{"compound": "Al₂BN₃", "space_group": "P3m1, trigonal", "method": "LDA", "calculated smallest direct gap [eV]": 4.716}
{"compound": "Al₂CoCu", "space_group": "I4/mmm, tetragonal", "method": "PBE", "density of states within about 0.2 eV of the Fermi level [states/eV per atom]": 0.500}
{"compound": "FePS3", "space_group": "C2/m", "method": "rev-vdW-DF2", "remark": "not the ground state", "magnetic moment [μB/atom]": 0.00}
{"compound": "sulvanite-type Cu₃S₄Ta", "space_group": "P-43m, cubic", "measured": "a = 5.504 Å (powder)", "method": "PBE", "lattice constant a [Å]": 5.556, "density [g/cm³]": 4.840, "mean distance to the nearest neighbour [Å]": 2.341}
{"compound": "B2NP", "space_group": "R3m", "system": "+1.6% uniaxial strain along [0001]", "method": "GFN1-xTB (tight binding)", "remark": "without LO-TO splitting", "highest zone-center phonon [cm-1]": 923}
{"compound": "MgSn₃", "space_group": "P6₃/mmc, hexagonal", "method": "r2SCAN", "volume [Å³/atom]": 25.4}
{"compound": "Al₃N₂P", "space_group": "P3m1, trigonal", "method": "LDA", "density of states within about 0.2 eV of the Fermi level [states/eV per atom]": 0.130}
{"compound": "m-B₃Ni₄", "method": "PBE+rVV10L", "density of states within about 0.4 eV of the Fermi level [states/eV per atom]": 0.424}
{"compound": "cubic CTi", "measured": "shear modulus 186 GPa (single crystal, 298 K), Young's modulus 430 GPa (rocksalt), C11 513 GPa (halite, single crystal), C12 113 GPa (NaCl structure), C44 177 GPa (single crystal)", "method": "PBE+SOC", "density of states within about 0.2 eV of the Fermi level [states/eV per atom]": 0.147, "shear modulus (Hill average) [GPa]": 178.8, "Young's modulus (Hill average) [GPa]": 433.8, "elastic constant C11 [GPa]": 513.2, "elastic constant C12 [GPa]": 121.0, "elastic constant C44 [GPa]": 168.2}
{"compound": "NbMo3N4", "space_group": "P63mc", "system": "at 5 GPa", "method": "r2SCAN", "density of states within about 0.4 eV of the Fermi level [states/eV per atom]": 0.426}
{"compound": "MnP-type GeNi", "method": "revPBE", "density of states within about 0.2 eV of the Fermi level [states/eV per atom]": 0.298}
{"compound": "InS", "system": "sheet, -1.6% uniaxial strain in its plane, at right angles to a shortest lattice vector", "method": "PBE+D2", "remark": "doubtful", "hole mass (harmonic mean over directions) [m_e]": 4.112}
{"compound": "MnP-type PW", "space_group": "Pnma, orthorhombic", "system": "+2.25% isotropic strain within the (001) plane", "method": "PBEsol", "density of states within about 0.2 eV of the Fermi level [states/eV per atom]": 0.457}
{"compound": "Al₃As₂In₃PSb₃", "space_group": "Cm, monoclinic", "system": "P = 2 GPa", "method": "PBE0", "calculated smallest direct gap [eV]": 1.482}
{"compound": "C₄Cr₅Sc₂", "space_group": "Pbam, orthorhombic", "method": "PBE", "formation energy [eV/atom]": -0.02}
{"compound": "Cu3TaAs2I2", "space_group": "Cmm2", "system": "+0.75% biaxial strain in the (010) plane", "method": "PW91", "volume [Å³/atom]": 25.9}
{"compound": "In3Na5O4", "space_group": "Pmm2", "system": "+0.5% uniaxial strain along [010]", "method": "PBE", "volume [Å³/atom]": 18.8}
{"compound": "AlMg₄NbO₈", "space_group": "I-4, tetragonal", "method": "PBE", "calculated smallest direct gap [eV]": 3.552}
{"compound": "HfO₂", "space_group": "P-3m1, trigonal", "measured": "HfO2 (phase not stated): static permittivity 25 (gate dielectric)", "method": "PBE+D3(BJ)", "static dielectric constant": 18.1}
{"compound": "L12 Au₃Pt", "system": "ε_[111] = +1%, uniaxial", "method": "RPBE", "remark": "doubtful: the k-mesh, or the interpolation on it, may be too coarse", "density of states within about 0.2 eV of the Fermi level [states/eV per atom]": 0.460, "mean Fermi velocity [10⁵ m/s]": 6.792}
{"compound": "MnCoSn4", "space_group": "I422", "method": "PBEsol", "remark": "not the ground state", "calculated band gap [eV]": 0.00}
{"compound": "alpha-Sr3P2O8", "space_group": "R-3m", "system": "+0.8% biaxial strain in the (0001) plane", "method": "LDA", "hole mass (harmonic mean over directions) [m_e]": 1.859, "energy relative to the unstrained cell [meV/atom]": 0.768, "mean in-plane stress, positive in tension [GPa]": 1.586}
{"compound": "C40 Si₂W", "system": "+1.5% isotropic strain within the (10-10) plane", "method": "PBEsol", "energy relative to the unstrained cell [meV/atom]": 9.610, "mean in-plane stress, positive in tension [GPa]": 7.566}
{"compound": "MoSe2", "system": "sheet", "method": "PBEsol", "ionization potential [eV]": 5.36}